Calculated properties

With PET-OMAD-S (machine-learned potential), we obtain for NbP2Ta (Imm2) (Imm2 ordering, 17% unlike pairs) a mean atomic volume of 16 Å³ per atom.
With PBE, we obtain for BaO6PbZr2 (Pmm2) (under uniaxial strain of +0.8% in the [001] direction) a mean atomic volume of 15 Å³ per atom.
With GFN1-xTB (tight binding), we obtain for BN (F-43m) a mean atomic volume of 6 Å³ per atom. Measurements on it find a volume of 5.91 Å³/atom (diffraction).
Calculations on Nb2RuAg (P4/mmm) with MACE-MPA-0 (machine-learned potential) yield a mean atomic volume of 17 Å³ per atom.
With PET-OMAD-S (machine-learned potential), we obtain for InMg5 (R32) a mean atomic volume of 22 Å³ per atom.
With SevenNet-0 (machine-learned potential), we obtain for HfZr2GeO8 (Amm2) a mean atomic volume of 11 Å³ per atom.
With PET-OMat-S+D3(BJ) (machine-learned potential), we obtain for Ba2HfZrO6 (P4/mmm) (at 1.5 GPa) a mean atomic volume of 15 Å³ per atom.
With GFN1-xTB (tight binding), we obtain for 3R-S2W a mean atomic volume of 17 Å³ per atom. Experimentally, it has a volume of 17.74 Å³/atom (diffraction).
With rev-vdW-DF2, we obtain for Al4N3P (P-6m2) a mean atomic volume of 18 Å³ per atom.
Calculations on HfSeTe (C2/m) (-1% uniaxial strain along [010]) with PBE+D3(BJ) yield a mean atomic volume of 27 Å³ per atom.
With PBEsol, we obtain for BaO6PbTi2 (Pmm2) a mean atomic volume of 13 Å³ per atom.
With PBE, we obtain for C15 Al2Sc a mean atomic volume of 18 Å³ per atom.
With PBE, we obtain for rock-salt InSe a mean atomic volume of 26 Å³ per atom.
With r²SCAN, we obtain for bcc Cs (under uniaxial strain of -2.4% in the [001] direction) a mean atomic volume of 123 Å³ per atom. Experiment gives unstrained Cs (Im-3m) a volume of 110.45 Å³/atom (5 K, diffraction).
Calculations on AgBr6K2Sb (Fm-3m) (under 4 GPa pressure) with PBEsol yield a mean atomic volume of 30 Å³ per atom.
With PBEsol, we obtain for anatase O2Ti (I41/amd) ((001) plane strained biaxially by -1.5%) a mean atomic volume of 11 Å³ per atom. Experiment gives unstrained O2Ti (I41/amd) a volume of 11.36 Å³/atom (diffraction).
With r²SCAN, we obtain for Nb2MoO6 (P42/mnm) a mean atomic volume of 12 Å³ per atom.
With r²SCAN, we obtain for rock-salt PbSe (Fm-3m) a mean atomic volume of 29 Å³ per atom. Measurements on it find a volume of 28.67 Å³/atom (298 K, diffraction).
Calculations on RhSn (P213) with LDA yield a mean atomic volume of 17 Å³ per atom. Measurements on it find a volume of 16.92 Å³/atom (diffraction).
With PBEsol, we obtain for GeO2Sn (P21/m) a mean atomic volume of 16 Å³ per atom.
With PBE, we obtain for Hf2Zr5N7 (R-3m) a mean atomic volume of 12 Å³ per atom.
With LDA, we obtain for BrLi (F-43m) a mean atomic volume of 24 Å³ per atom. When BrLi (Fm-3m) is measured, the volume is 20.81 Å³/atom (diffraction).
Calculations on AsNb2P (Imm2) ((001) plane strained biaxially by +0.8%) with PBEsol yield a mean atomic volume of 16 Å³ per atom.
With PBEsol, we obtain for Ba2ZrTiO6 (P4/mmm) a mean atomic volume of 14 Å³ per atom.